Calculated properties

[PBEsol0] RbCrS2 (R3m), -2% biaxial strain in the (10-10) plane: magnetization M = 0.75 μB per atom
[rVV10] Au₂NiF₈ (C2/m, #12): magnetization M = 0.18 μB per atom
[HSE06] Pt₃Co (Pm3̄m, #221): magnetization M = 0.81 μB per atom [experiment: saturation moment per atom 0.7 μB]
[r²SCAN+rVV10] Bi₂Mn₂Ba (I4/mmm, #139): magnetization M = 0.00 μB per atom
[r²SCAN] MoAu5 (P2/m): magnetization M = 0.52 μB per atom
[rVV10] VZrSe₂Te₂ (P2/m, #10): magnetization M = 0.21 μB per atom
[HSE06] ErKPo₂ (P6₃/mmc, #194): magnetization M = 0.75 μB per atom
[sX-LDA] plutonium trichloride (P6₃/m, #176), biaxially strained by +1.5% in the (0001) plane: magnetization M = 1.25 μB per atom
[r²SCAN+D3(BJ)] vanadium ditelluride (P3̄m1, #164): magnetization M = 0.44 μB per atom
[PBEsol] Mn2Al3 (I4/mmm): magnetization M = 0.56 μB per atom
[MS-PBEl] MoYO₃ (Pnma, #62) (remark: not the ground state): magnetization M = 0.60 μB per atom
[rVV10] Co₂AgBO₄ (I4̄2m, #121) (remark: not the ground state): magnetization M = 0.75 μB per atom
[SOGGA] Mn₅SbTe₂ (I4/mmm, #139): magnetization M = 1.46 μB per atom
[r²SCAN+rVV10] Pd₂RuCoSi₂ (P4̄m2, #115): magnetization M = 0.34 μB per atom
[PBEsol] L12 Pt₃Fe (Pm3̄m, #221) (remark: not the ground state): magnetization M = 1.07 μB per atom [experiment: Pt3Fe (disordered fcc, Fm-3m): saturation moment per atom 1 μB (disordered by cold working, low temperature)]
[SCAN] InRh₂Fe (P4/mmm, #123), external pressure of 6 GPa: magnetization M = 1.15 μB per atom
[optB86b-vdW] Co₂VNbSb₂ (P4̄m2, #115): magnetization M = 0.33 μB per atom
[vdW-DF-cx] Heusler TiCo2Al (Fm-3m), +1% uniaxial strain along [110]: magnetization M = 0.24 μB per atom [experiment: unstrained TiCo2Al (L2_1, Fm-3m): saturation moment per atom 0.175 μB]
[PBEsol] CuPd₃Mn₂ (P4/mmm, #123): magnetization M = 0.00 μB per atom
[optB86b-vdW] Mn₂La₂O₃Se₂ (I4/mmm, #139): magnetization M = 0.00 μB per atom
[HSE06] AuMn₃N (Pm3̄m, #221) (remark: not the ground state): magnetization M = 2.29 μB per atom
[LDA (VWN)] IrCo₅ (C2/m, #12): magnetization M = 1.25 μB per atom
[HSE03] BiRh₂Mn₂Sb (P4̄m2, #115): magnetization M = 1.36 μB per atom
[optB88-vdW] Fe7Al2 (P-3m1), +3.6% biaxial strain in the (0001) plane: magnetization M = 1.74 μB per atom